Within HSE06 hybrid DFT, Sc3GeN2 (P63/mmc) is found to have a theoretical band gap of 0.0 eV. Within a calculation of Ce³⁺'s light (r²SCAN+U ΔSCF and a learned potential's force constants), SrAlSiN$_{3}$ (Cc) is found to have a width per band of the emission doublet of trivalent cerium at 300 K of 234 meV. Within r2SCAN meta-GGA, Sc$_{4}$Ni$_{3}$Ir (Pmmm) is found to have an average volume per atom of 16 Å³/atom. Within r²SCAN+rVV10, RhInSb (F$\bar{4}$3m) is found to have an average volume per atom of 21 Å³/atom. LaPdSb$_{2}$ (P4/nmm) was studied in r²SCAN+rVV10, where its average volume per atom equals 26 Å³/atom. Cu2HgSnTe2S2 (Fmm2, #42) was studied in r²SCAN+rVV10, where its elastic shear modulus equals 19 GPa and its Young's modulus of elasticity equals 53 GPa. Within r2SCAN meta-GGA, a dilute solid solution of rhodium in Hf$_{3}$TiN$_{4}$ (R$\bar{3}$m) is found to have an E$_{sol}$(Rh) of 1.83 eV, a solution enthalpy ΔH$_{sol}$ of Rh at the solid solubility limit of 2.34 eV and a V(cell with one Rh solute) − V(pristine cell) of 3.2 Å^3. the In$_{3}$AlAs$_{4}$(102) surface (I$\bar{4}$2m) was studied in RPBE (remark: relaxed again to a volume 8% larger than its try's), where its RPBE ΔE$_{ads}$(*H) equals 0.61 eV. Within HSE06 hybrid DFT, magnesium boronitride (Mg$_{3}$BN$_{3}$) (P4/mmm) is found to have a theoretical band gap of 1.3 eV. Mg$_{3}$CdTe$_{4}$ (P$\bar{4}$m2) was studied in G0W0 from r²SCAN, where its theoretical E$_{g}$^QP (G₀W₀) equals 3.39 eV. Experimentally, Mg3CdTe4 (alloy, F-43m) has a band gap of 2.8 eV (film). Hf2Zn3 (Cmcm) was studied in r2SCAN meta-GGA, where its formation enthalpy equals -0.2 eV atom⁻¹. Within r²SCAN+rVV10, PrTeCl (P4/nmm) is found to have a volumetric mass density of 6.09 g/cm^3 and an energy above the lowest-energy combination of other phases of -16 meV atom⁻¹. Within r2SCAN meta-GGA, the BaNd$_{2}$S$_{4}$(001) surface (Pnma) is found to have an E$_{surf}$ of 0.6 J/m^2. Within the RPA on parting layers (on PBEsol's orbitals, with r²SCAN+D4's spacing and relaxation), bismuthyl nitrate (BiO(NO$_{3}$)) (Aem2) is found to have an exfoliation energy per unit area at the RPA level of 13.8 meV/Å². Within evGW0, GeSiS$_{4}$ (I$\bar{4}$) is found to have a theoretical band gap of 4.4 eV. An Ag dopant on a Ga site in CuAu-I ordered InGaAs$_{2}$ (P$\bar{4}$m2) was studied in the study of a defect (r²SCAN+rVV10, against HSE06's band edges), where its defect formation enthalpy at mid-gap E$_{F}$ under the growth conditions most favourable to the defect equals 1.29 eV. the cristobalite-like germanium(IV) selenide(110) surface (I$\bar{4}$2d) was studied in r²SCAN+rVV10, where its ionization potential (IP) equals 6.0 eV. Interstitial O in InAlO$_{2}$ (R$\bar{3}$m) was studied in r2SCAN meta-GGA, where its binding energy (BE) of one additional O atom equals 0.43 eV, its excess volume of the cell with one added O atom over the pristine cell equals 10.6 Å^3 and its total magnetic moment of the cell with one extra O atom relative to the pristine cell equals 0.00 μ_B. Within r²SCAN, against HSE06's band edges, an interstitial S atom in Sr$_{3}$CaO$_{4}$ (Pm$\bar{3}$m) is found to have a depth of the donor charge transition level from the CBM of 3.41 eV, an acceptor CTL w.r.t. VBM of 3.23 eV and a distance of the deepest charge transition level from the closer band edge of 1.63 eV. 2H-vanadium(IV) telluride was studied in r²SCAN+rVV10, where its volumetric mass density equals 6.47 g/cm^3, its energy above the lowest-energy combination of other phases equals 136 meV atom⁻¹ and its E$_{coh}$ per atom equals 3.72 eV atom⁻¹. Within an independent-particle absorption spectrum (r²SCAN, shifted to HSE06's gap), MgCdSe$_{2}$ (P$\bar{4}$m2) (gap: HSE06, wavelength: 589, thickness: 500) is found to have a theoretical absorption onset relative to the band gap of 0.04 eV, a refractive index at a wavelength of 589 nm of 2.42 and an optical anisotropy Δn (589 nm) of 0.008. the Zr$_{2}$SeS$_{2}$(100) surface (Fddd) was studied in r2SCAN meta-GGA, where its WF equals 4.0 eV. the CaPd$_{3}$Bi$_{2}$(20$\bar{1}$) surface (C2/m) was studied in the study of adsorption in HSE06 (starting from r²SCAN's structures), where its HSE06-calculated hydrogen adsorption energy ΔE_H equals 0.10 eV, its HSE06-calculated sulfur adsorption energy ΔE_S equals -1.25 eV and its hydrogen adsorption energy minus sulfur adsorption energy with the HSE06 hybrid functional equals 1.35 eV. Within r²SCAN+rVV10, WAlGe (P3$_{2}$12) is found to have a crystal elongation from the Wulff construction of 1.12, a flatness of the crystal's equilibrium form of 1, an average surface energy of the equilibrium crystal shape of 2.23 J/m^2, an E$_{form}$ (5 nm NP) of 0.170 eV atom⁻¹ and a degree of sphericity of the equilibrium crystal habit of 0.96.